DFT results

compound; symmetry; system; experiment; theory; remark; result
AgCu₂Au; P3m1; -; -; PET-MAD-S 1.6 (machine-learned potential); -; volume 14.8 Å³ per atom
PtO₂; -; two-dimensional (2D) nanosheet, +0.8% equibiaxial in-plane strain; -; MACE-MPA-0+D3(BJ) (machine-learned potential); without LO-TO splitting; highest zone-center phonon frequency 510 cm⁻¹
monoclinic NbTe₂; -; ε_biax = +1.6% in the (001) plane, all other strains zero; -; optB86b-vdW; -; density of states within about 0.2 eV of the Fermi level 0.437 states/eV per atom
Ta₂InSnS₄; P6̄m2; uniaxial strain ε = -1.5% along [0001]; -; GGA-PBEsol; -; mean transverse strain 0.137 %
SnGe3; P3m1; -2.4% uniaxial strain along [0001]; -; GGA-PBEsol; -; volume 25.3 Å³ per atom
MoTiN₂; P6̄m2; -; -; DFT-LDA; -; "density of states within about 0.2 eV of the Fermi level 0.610 states/eV per atom; mean Fermi velocity 2.577 10⁵ m/s"
ordered Sc₀.₅In₀.₅N; R3̄m; -; -; GGA-PBE; -; mean electron effective mass 0.41 electron masses
Rb₄MoS₄; P4̄3m; -; -; HSE03; -; calculated band gap 1.31 eV
half-Heusler GdNiBi; -; -; a = 6.433 Å (polycrystal, powder X-ray diffraction); GGA-PBEsol; -; "density 10.63 g/cm³; mean distance to the nearest neighbour 2.783 Å; lattice constant a 6.427 Å; mean distance from the Gd site to its 4 nearest neighbours 2.783 Å"
CSi₇; Amm2; -; -; MEAM (force field); -; volume 17.7 Å³ per atom
TiSnS4; -; sheet, +2.4% biaxial strain in its plane; -; GGA-PBE; -; "energy relative to the unstrained cell 10.41 meV/atom; mean in-plane stress, positive in tension 1.777 N/m"
AgCu2Sn; Pm; +1.2% uniaxial strain along [001]; -; GGA-PBE; -; "density of states within about 0.2 eV of the Fermi level 0.257 states/eV per atom; uniaxial stress, positive in tension 0.485 GPa"
SiGe; R-3m; -1% biaxial strain in the (11-20) plane; -; GGA-PBEsol; -; volume 20.9 Å³ per atom
C54 TiSi2; Fddd; +2% biaxial strain in the (001) plane; unstrained TiSi2 (face-centred orthorhombic, Fddd): band gap = 0 eV (a metal, no gap); r²SCAN; -; calculated band gap 0.00 eV
Ba₂TiZrO₆; P4/mmm; uniaxial strain ε = +2% along [100]; -; GGA-PBEsol; -; "energy relative to the unstrained cell 4.180 meV/atom; uniaxial stress, positive in tension 5.100 GPa"
Rb₆GaAlO₆; Cm; -; -; HSE06@PBE; -; calculated smallest direct gap 3.984 eV
BaZrGe2Si2; Imm2; -; -; GGA-PBEsol; doubtful; density of states within about 0.2 eV of the Fermi level 0.244 states/eV per atom
rock-salt InN; Fm-3m; +1.6% uniaxial strain along [001], other dimensions held; unstrained InN (P63mc): band gap = 0.7 eV (photoluminescence); rSCAN; -; calculated smallest direct gap 1.113 eV
FeCoPdMn; Pmmm; -; -; PET-OMat-S (machine-learned potential); without LO-TO splitting; highest zone-center phonon frequency 267 cm⁻¹
GeGa2Sb2S7; P3m1; -; -; r²SCAN; doubtful: it includes the strain energy of another functional's geometry; formation energy -0.38 eV per atom
Al4P3As; Cm; -; -; r²SCAN+D3(BJ); doubtful; mean electron effective mass 0.32 electron masses
MnRuPtPd; Pmmm; -; -; MACE-MPA-0 (machine-learned potential); not the ground state; volume 14.7 Å³ per atom
ScGaN2; P3m1; on the lattice of InGaN2; -; SevenNet-0 (machine-learned potential); without LO-TO splitting; highest zone-center phonon frequency 577 cm⁻¹
ScTeCl; -; two-dimensional (2D) nanosheet, fixed GaTeCl cell; -; GGA-PBE; -; ionization potential 7.16 eV
InGaAlSb₃; P3m1; -; -; DFT-LDA; -; formation energy -0.13 eV per atom
Pt₃NiGe₂Si₂; Pm; ε_biax = +3% in the (100) plane; -; r²SCAN; -; "density of states within about 0.2 eV of the Fermi level 0.364 states/eV per atom; energy relative to the unstrained cell 15.18 meV/atom; mean in-plane stress, positive in tension 4.852 GPa"
LiCr7O12; Im-3; -; -; PBE+U; -; largest spin moment on one atom 3.040 μB
Ge3SnO8; C2/m; -; -; GGA-PBEsol; -; formation energy -1.76 eV per atom
ordered In₀.₂Al₀.₈Sb; R3m; -; -; GGA-PBEsol; doubtful; static dielectric constant 14.8
WSSe; P6̄m2; ordering with P6̄m2 symmetry, 30% of pairs unlike; -; PBE+D3(BJ); -; energy relative to the P63mc order 6.380 meV/atom
Mn₃Co₃Pt₂; P4mm; -; -; r²SCAN; not the ground state; "density of states within about 0.2 eV of the Fermi level 0.543 states/eV per atom; spin polarisation near the Fermi level -38.09 %; largest spin moment on one atom 3.845 μB"
Mn3C; Pnma; -; a = 5.08, b = 6.772, c = 4.53 Å (experimental cell quoted in Table S5, on the paper's own axes); DFT-LDA; -; "mean distance to the nearest neighbour 1.936 Å; lattice constant a 4.843 Å; mean distance from the Mn site to its 2 nearest neighbours 1.949 Å"